## MoTi2Al (Fm-3m)
GGA-PBEsol results
V/N: 16 Å³ per atom

## In$_2$O$_3$ (P-42$_1$c)
GGA-PBEsol results
V/N: 15 Å³ per atom
expt.: In2O3 (R-3c): volume = 12.61 Å³/atom (diffraction)

## SnGe$_2$SiO$_8$ (Cmm2)
r²SCAN results
V/N: 10 Å³ per atom

## TiSiO$_4$ (P-6m2), +0.5% axial strain in the [11-20] direction
rigid-ion Morse (force field) results
V/N: 20 Å³ per atom